Task: estimate the r²SCAN result for BaNbMn4O8 (P4/m).
Answer: largest spin moment on one atom 3.840 μB

Q: What does GGA-PBE give for ordered Hf0.5Zr0.5Se2 (P-4m2)?
A: The volume is 24.1 Å³/atom.

Q: What does GGA-PBEsol give for Y3Ge6N11 (P4bm) (under biaxial strain of +1% in the (001) plane)?
A: The strain normal to the (001) plane is -0.143 %.

Q: What does GLLB-SC give for a sheet of BiSb3S6?
A: The hole mass (harmonic mean over directions) is 1.648 m_e.

Q: What does DFT-LDA give for Mo3VS2Te6 (Pmm2) (+1.5% biaxial strain in the (010) plane)?
A: The density of states within about 0.4 eV of the Fermi level is 0.357 states/eV per atom, the energy relative to the unstrained cell is 4.986 meV/atom and the mean in-plane stress, positive in tension is 2.375 GPa.

Q: What does GW (G0W0 from LDA) give for ordered Ga0.5In0.5P (P3m1)?
A: The calculated band gap is 1.27 eV.
In experiments on Ga0.5In0.5P (alloy, F-43m), the band gap is 1.9 eV (295 K).

Task: estimate the PBE+U result for Mn3VGeO7 (P6_3).
Answer: largest spin moment on one atom 4.610 μB

Task: estimate the DFT-LDA result for CrB-type zirconium monosilicide (-2.25% (010) biaxial strain, out-of-plane dimension fixed).
Answer: density of states within about 0.2 eV of the Fermi level 0.255 states/eV per atom, energy relative to the unstrained cell 22.14 meV/atom and mean in-plane stress, positive in tension -9.934 GPa

Task: estimate the GGA-PBEsol result for hexagonal vanadium diboride (under biaxial strain of -2% in the (0001) plane).
Answer: volume 7.4 Å³/atom
Measurements on unstrained VB2 (P6/mmm) find a volume of 7.82 Å³/atom (diffraction).

Q: What does GLLB-SC give for a free-standing 2D crystal of Sc2SeTe2 (-1.2% in-plane uniaxial strain perpendicular to the shortest lattice vector)?
A: The calculated band gap is 1.22 eV.

Q: What does rev-vdW-DF2 give for PtMoS4 (P-6m2)?
A: The energy of formation is -0.49 eV/atom.

Q: What does r2SCAN+rVV10 give for a free-standing 2D crystal of ordered GeSe0.5Te0.5?
A: The lattice constant a is 4.034 Å, the lattice constant b is 4.351 Å, the mean distance to the nearest neighbour is 2.613 Å, the height between the outermost atoms is 8.755 Å, the shortest distance from Te to its first shell of neighbours is 2.762 Å and the longest distance from Te to its first shell of neighbours is 3.478 Å.

Task: estimate the DFT-LDA result for MoSeTe (P63mc).
Answer: hole mass (harmonic mean over directions) 1.151 m_e

Task: estimate the DFT-LDA result for Ba2ZrTiO6 (Fm-3m) (+3% uniaxial strain along [001]).
Answer: volume 13.4 Å³/atom

Q: What does LDA (VWN) give for wurtzite cadmium selenide (P6_3mc) (remark: doubtful: the gap is so narrow that the bands may be inverted)?
A: The hole mass (harmonic mean over directions) is 0.110 m_e.
Experiment gives it a hole mass of 0.6 m_e.

Task: estimate the HSEsol result for a free-standing 2D crystal of ScSbSeTe2.
Answer: calculated band gap 1.25 eV

Task: estimate the GGA-PBEsol result for ordered Hf0.75Ti0.25O2 (C222).
Answer: energy of formation -3.54 eV/atom

Task: estimate the GGA-PBEsol result for Fe2PtPdNi4 (Amm2).
Answer: calculated band gap 0.00 eV

Q: What does MACE-MPA-0 (machine-learned potential) give for YbZnS2 (R-3m)?
A: The lowest optical phonon at the zone centre (negative if imaginary) is 31.59 cm⁻¹.

Q: What does GGA-PBEsol give for BaLa2ZrO6 (P2_1/c) (-2% [010] uniaxial strain) (remark: doubtful)?
A: The hole mass (harmonic mean over directions) is 3.029 m_e.

Q: What does DFT-LDA give for WSeTe (P-6m2) (under biaxial strain of +1.5% in the (0001) plane)?
A: The hole mass (harmonic mean over directions) is 0.891 m_e, the energy relative to the unstrained cell is 6.072 meV/atom and the mean in-plane stress, positive in tension is 2.942 GPa.

Q: What does GGA-PBEsol give for CuAl7 (C2/m)?
A: The volume is 15.4 Å³/atom.

Q: What does PBE+D3(BJ) give for ordered Hf0.5Zr0.5Br1.5Cl1.5 (P31m)?
A: The volume is 28.6 Å³/atom.

Q: What does HSE06@PBE give for KAu3S2 (C2/m) (under biaxial strain of -0.75% in the (001) plane)?
A: The calculated band gap is 2.05 eV.

Q: What does GGA-PBEsol give for BaFCl (P4/nmm) (under biaxial strain of +0.75% in the (001) plane)?
A: The strain normal to the (001) plane is -0.846 %.

Q: What does GGA-PBE give for Zr4WSi5 (R-3m) (at 6 GPa)?
A: The calculated band gap is 0.00 eV.

Q: What does DFT-LDA give for ZnCdHg2S2Te2 (P3m1) (+1% biaxial strain in the (0001) plane)?
A: The volume is 27.6 Å³/atom.

Task: estimate the B3LYP result for kutnahorite (CaMnC2O6).
Answer: net moment 0.50 μB/atom

Q: What does MACE-MPA-0 (machine-learned potential) give for CoNiSi2 (P2_1) (+2% [001] uniaxial strain)?
A: The energy relative to the unstrained cell is 2.941 meV/atom and the uniaxial stress, positive in tension is 4.168 GPa.

Q: What does GGA-PBEsol give for Au2AgInSn4 (P2/m)?
A: The energy of formation is -0.09 eV/atom.

Q: What does PW91 give for fluorite-type platinum dialuminide (Fm-3m)?
A: The volume is 17.6 Å³/atom.
In experiments on it, the volume is 17.20 Å³/atom (diffraction).

Task: estimate the r2SCAN+D4+SOC result for Cs2RbBr3 (I4/mmm) (in the unit cell of Cs2RbCl3).
Answer: calculated smallest direct gap 4.951 eV